Simulation summary

crystal; space group; system; functional; remark; result; experimental value
intermetallic WAl3; P4/mmm; -; GGA-PBEsol; -; atomic volume 15.6 Å^3/atom; -
sodium silver indium chloride NaAg2InCl6; R3; -3% biaxial strain in the (0001) plane; r²SCAN; -; "strain energy 6.554 meV per atom; ⟨σ_∥⟩ (tension positive) -1.409 GPa"; -
magnesium zirconium oxide MgZrO3; R3c; -; r2SCANh; -; calculated minimum vertical band gap 6.287 eV; -
Rb2SF4Br2; I4/mmm; on the lattice of Rb2SeF4Br2; GGA-PBEsol; -; calculated band-gap energy 1.57 eV; -
barium strontium telluride Ba4SrTe5; R-3m; -; r²SCAN; -; "a 4.943 Å; lattice parameter c 60.59 Å; theoretical density 4.955 g/cm3; ⟨d_NN⟩ 3.485 Å"; -
BiSbTe2Br2; Pm; -; vdW-DF3-opt2; -; atomic volume 34.7 Å^3/atom; -
yttrium zinc indium oxide YZn3InO6; R3m; on the lattice of ScZn3InO6; GGA-PBEsol; -; calculated band-gap energy 0.42 eV; -
intermetallic AuPt; P-6m2; -; WC; -; "DOS within ~0.2 eV of E_F 1.314 states/eV per atom; average Fermi velocity 2.982 10⁵ m/s"; -
Rb2SiP2; Ibam; -; MACE-MPA-0 (machine-learned potential); -; atomic volume 29.4 Å^3/atom; -
intermetallic Sr2Rh3Zn; R-3m; -; PET-MAD-S 1.6 (machine-learned potential); -; atomic volume 19.0 Å^3/atom; -
TaAl5; Amm2; -; HSE03; -; calculated band-gap energy 0.00 eV; -
chalcopyrite AlAgS2; I-42d; -; LDA; -; atomic volume 20.1 Å^3/atom; volume = 20.80 Å³/atom (diffraction)
Ta3Nb2; I4/mmm; -; PET-OMat-S (machine-learned potential); without LO-TO splitting; top zone-centre optical mode 184 cm^-1; -
rubidium yttrium chloride Rb3YCl6; R-3; on the lattice of Rb3YBr6; r²SCAN; -; low-frequency dielectric constant 7.1; -
rubidium aluminum sulfide RbAlS2; C2/c; -; GGA-PBEsol; -; "directionally averaged hole effective mass (harmonic mean) 1.577 m0; polycrystalline shear modulus in the Voigt-Reuss-Hill approximation 8.73 GPa; VRH Young's modulus 22.41 GPa; Hill-averaged Poisson ratio 0.283; longitudinal acoustic velocity (polycrystalline average) 3.308 km/s; isotropic aggregate V_S 1.818 km/s"; -
Mn4BC; I422; -; MS-B86bl; -; DOS within ~0.2 eV of E_F 1.126 states/eV per atom; -
InNb4C2Te; P-6m2; -; SevenNet-l3i5 (machine-learned potential); -; E_form -0.45 eV atom⁻¹; -
Pb4Ge3Sn; Cm; -; WC; -; DOS within ~0.2 eV of E_F 0.506 states/eV per atom; -
ZnMn3Te4; R3m; -; r²SCAN; not the ground state; total magnetic moment per atom 1.88 μB per atom; -
intermetallic Ta4Nb3; P6/mmm; -; rSCAN; doubtful: it includes the strain energy of another functional's geometry; E_form 0.13 eV atom⁻¹; -
intermetallic NiFe; Cmmm; -; GGA-PBEsol; -; "theoretical density 8.804 g/cm3; ⟨d_NN⟩ 2.468 Å; a 3.525 Å; unit cell dimension b 10.53 Å; lattice parameter c 3.491 Å; mean bond length between the Ni site and its 12 nearest neighbours 2.481 Å"; NiFe (tetrataenite, P4/mmm): density = 8.275 g/cm³ (calculated from cell)
tantalum manganese telluride TaMnTe4; P2/m; -; rVV10; -; total magnetic moment per atom 0.57 μB per atom; -
Sr4NBiO; I4mm; -; r2SCAN-L; -; effective mass of electrons 0.13 m0; -
wolframite-type MoNiO4; -; -2% biaxial strain in the (010) plane; GGA-PBEsol; not the ground state; total magnetic moment per atom 0.33 μB per atom; -
intermetallic V5Ga; Cmmm; -; HSE06; without LO-TO splitting; top zone-centre optical mode 320 cm^-1; -
Ga2BN2P; Imm2; -1% uniaxial strain along [001]; r²SCAN; -; "longest center-to-vertex distance in the P coordination polyhedron 1.985 Å; mean strain normal to the load axis 0.292 %"; -
sodium cadmium iodide Na2CdI4; Cmmm; -; GGA-PBEsol; -; "lowest zone-centre optic mode frequency (negative when imaginary) 35.51 cm^-1; mean clamped-ion dielectric constant 3.918; directionally averaged long-wavelength refractive index 1.979"; -
zinc tin fluoride ZnSnF6; R-3; -; PET-MAD-S 1.6 (machine-learned potential); -; atomic volume 11.1 Å^3/atom; -
Al3InAsBi3; Pmm2; -; N12; -; formation energy referenced to the Pmm2 phases of Al4AsBi3 and In4AsBi3 6.182 meV per atom; -
intermetallic Ti6PdPb; Pm-3; -; r²SCAN; -; atomic volume 17.2 Å^3/atom; -
intermetallic MoAl3; Fmmm; -; PBEsol+DMFT; -; "largest long-lived d-shell local moment in the paramagnetic state 0.418 μB; largest unscreened (instantaneous) d-shell local moment 1.755 μB; quasiparticle mass enhancement 1/Z 1.319"; -
cooperite (PtS); -; +0.75% shear strain between [110] and [001]; r²SCAN; -; "strain energy 0.095 meV per atom; shearing stress 0.217 GPa"; -